{"compound": "Bi1 Cu1 F2 S1", "space_group": "Cmcm, #63", "method": "HSE06", "average volume per atom [Å^3/atom]": 18.5}
{"compound": "Cd6 Se1 Te5", "space_group": "Cm, #8", "method": "PET-OMat-S (machine-learned potential)", "average volume per atom [Å^3/atom]": 35.2}
{"compound": "Au3 Cu1 In1 Sb1", "space_group": "R3m, #160", "method": "PBEsol", "average volume per atom [Å^3/atom]": 18.7}
{"compound": "Cu2 Ta1", "space_group": "P6/mmm, #191", "method": "EAM (force field)", "average volume per atom [Å^3/atom]": 13.7}
{"compound": "C1 Hf3 Si1 Ta1", "space_group": "Aem2, #39", "method": "PET-MAD-S 1.6 (machine-learned potential)", "average volume per atom [Å^3/atom]": 16.0}
{"compound": "Au1 Bi1 In1 Pd5", "space_group": "Immm, #71", "method": "PBEsol", "average volume per atom [Å^3/atom]": 16.6}
{"compound": "VSn2PtS8", "space_group": "Cm", "method": "rVV10", "average volume per atom [Å^3/atom]": 21.6}
{"compound": "Mg6 Y2 Zr1", "space_group": "P6/mmm, #191", "method": "r2SCAN", "average volume per atom [Å^3/atom]": 24.8}
{"compound": "wurtzite InSb", "space_group": "P63mc", "method": "PET-OMAD-S+D3(BJ) (machine-learned potential)", "average volume per atom [Å^3/atom]": 33.3, "experimental value": "InSb (F-43m): volume 33.98 Å³/atom (diffraction)"}
{"compound": "Hg1 Mg2 Se2 Te2 Zn1", "space_group": "Amm2, #38", "method": "PBEsol", "average volume per atom [Å^3/atom]": 28.9}
{"compound": "Mo3 Nb2 W2", "space_group": "C2/m, #12", "method": "r2SCAN", "average volume per atom [Å^3/atom]": 16.3}
{"compound": "Ag3SnSe4", "space_group": "Fmm2", "method": "r2SCAN", "average volume per atom [Å^3/atom]": 27.2}